DFT results

Q: What does GGA-PBE give for orthorhombic Co$_5$Pt$_{11}$Sn$_2$ [No. 65]?
A: The formation energy is -0.15 eV/atom.

Task: estimate the r2SCAN meta-GGA result for tetragonal ThRh$_2$P$_2$ [No. 129].
Answer: formation energy -1.25 eV/atom

Q: What does r2SCAN meta-GGA give for cubic Cs$_2$Mo$_6$O$_{19}$ [No. 225]?
A: The formation energy is -2.13 eV/atom.

Q: What does HSE06 hybrid DFT give for YF3 [P63/m]?
A: The formation energy is -4.32 eV/atom.
As measured, YF3 (Pnma) has a formation enthalpy of -1718 kJ/mol, or -4.452 eV per atom (at 298 K).

Task: estimate the optB86b-vdW result for monoclinic Tl$_2$AgCuS$_2$ [No. 10].
Answer: formation energy -0.23 eV/atom

Task: estimate the GGA-PBE result for monoclinic Ta$_2$SiO$_7$ [No. 4].
Answer: formation energy -2.81 eV/atom

Q: What does r2SCAN meta-GGA give for trigonal Mg(BF$_4$)I [No. 143]?
A: The formation energy is -2.79 eV/atom.

Task: estimate the r²SCAN+rVV10 result for Ba5(Se3)(HF2)2F6 [P1].
Answer: formation energy -3.12 eV/atom

Q: What does GGA-PBE give for tetragonal Sr$_2$FeTaO$_6$ [No. 87]?
A: The formation energy is -2.59 eV/atom.

Q: What does r²SCAN+U give for RbCoO2 [I-42d]?
A: The formation energy is -1.39 eV/atom.

Task: estimate the r²SCAN+rVV10 result for monoclinic NaTiF$_5$ [No. 14].
Answer: formation energy -3.52 eV/atom

Q: What does GGA-PBE give for trigonal MgZrCl$_6$ [No. 162]?
A: The formation energy is -1.81 eV/atom.

Task: estimate the r²SCAN+rVV10 result for tetragonal K$_3$TcNCl$_4$ [No. 123].
Answer: formation energy -1.53 eV/atom

Q: What does r²SCAN+rVV10 give for BaLa2Ni2O7 [I4/mmm]?
A: The formation energy is -2.62 eV/atom.

Q: What does r2SCAN meta-GGA give for hexagonal Li$_2$CaGe [No. 194]?
A: The formation energy is -0.36 eV/atom.

Q: What does r²SCAN+rVV10 give for TlPbBr3 [R-3]?
A: The formation energy is -0.97 eV/atom.

Task: estimate the r2SCAN meta-GGA result for monoclinic Na$_2$Ni(SO$_4$)F$_2$ [No. 12].
Answer: formation energy -2.02 eV/atom

Q: What does r2SCAN meta-GGA give for rhombohedral PbSnTe$_2$ [No. 166]?
A: The formation energy is -0.38 eV/atom.

Task: estimate the r2SCAN meta-GGA result for monoclinic Ce$_2$FeReN$_6$ [No. 14].
Answer: formation energy -0.80 eV/atom

Q: What does r2SCAN meta-GGA give for orthorhombic WOsSi [No. 62]?
A: The formation energy is -0.16 eV/atom.

Q: What does r²SCAN+U give for monoclinic LiAlV$_4$O$_6$ [No. 5]?
A: The formation energy is -2.40 eV/atom.

Task: estimate the r²SCAN+rVV10 result for orthorhombic CsBaPS$_4$ [No. 62].
Answer: formation energy -1.45 eV/atom

Task: estimate the r²SCAN+U result for orthorhombic MnHfO$_3$ [No. 62].
Answer: formation energy -3.09 eV/atom

Q: What does GGA-PBE give for monoclinic Lu$_2$Hf$_3$O$_9$ [No. 8]?
A: The formation energy is -3.44 eV/atom.

Task: estimate the r2SCAN meta-GGA result for cubic Pd$_6$Tl$_2$B [No. 225].
Answer: formation energy -0.31 eV/atom

Q: What does r2SCAN meta-GGA give for orthorhombic PtSnSe [No. 29]?
A: The formation energy is -0.64 eV/atom.

Task: estimate the r2SCAN meta-GGA result for tetragonal EuTa$_2$Os$_4$Si$_2$ [No. 139].
Answer: formation energy -0.48 eV/atom

Task: estimate the r2SCAN meta-GGA result for tetragonal RbNbO(AsO$_4$)Cl [No. 129].
Answer: formation energy -2.13 eV/atom

Q: What does HSE06 hybrid DFT give for triclinic Co$_3$MnF$_{12}$ [No. 2]?
A: The formation energy is -2.36 eV/atom.

Task: estimate the r²SCAN+rVV10 result for CeNa2I6 [R-3].
Answer: formation energy -1.37 eV/atom

Q: What does optB86b-vdW give for tetragonal PbBiO$_2$F [No. 129]?
A: The formation energy is -1.58 eV/atom.

Q: What does r2SCAN meta-GGA give for orthorhombic YPtZn$_2$ [No. 62]?
A: The formation energy is -0.76 eV/atom.